DFT results

Rb$_{2}$VCl$_{3}$F in Immm / DFT (PBEsol) (remark: not the ground state) / atomic volume 24.2 Å^3/atom
InS in Pnnm, ε$_{biax}$ = -0.5% in the (100) plane / optB88-vdW / atomic volume 24.6 Å^3/atom [measured: unstrained InS (Pnnm): volume = 23.29 Å³/atom (diffraction)]
TiNi$_{2}$Pb in Fm$\bar{3}$m / r2SCAN meta-GGA / atomic volume 14.6 Å^3/atom
In$_{3}$PBi$_{2}$ in P3m1 / PET-MAD-S 1.6 (machine-learned potential) / atomic volume 33.9 Å^3/atom
AlZn$_{3}$ in R$\bar{3}$m, ε$_{biax}$ = -1.5% in the (0001) plane / r2SCAN meta-GGA / atomic volume 14.8 Å^3/atom
Cs$_{2}$Rb$_{2}$CdP$_{2}$ in R$\bar{3}$m / optB88-vdW / atomic volume 41.9 Å^3/atom
Mo2Al in Fmmm / r2SCAN meta-GGA / atomic volume 15.4 Å^3/atom
La$_{5}$ScO$_{9}$ in Cm / r2SCAN meta-GGA / atomic volume 16.0 Å^3/atom
TaVAsP in Imm2 / PET-OMat-S (machine-learned potential) / atomic volume 15.6 Å^3/atom
V$_{4}$NbC$_{4}$ in I4/m / HSEsol+SOC / atomic volume 9.9 Å^3/atom
NiAs-type ScTe in P6$_{3}$/mmc, ε$_{biax}$ = +1% in the (11$\bar{2}$0) plane / DFT (PBEsol) / atomic volume 24.8 Å^3/atom
WTa$_{5}$C$_{6}$ in C222 / DFT (PBEsol) / atomic volume 13.5 Å^3/atom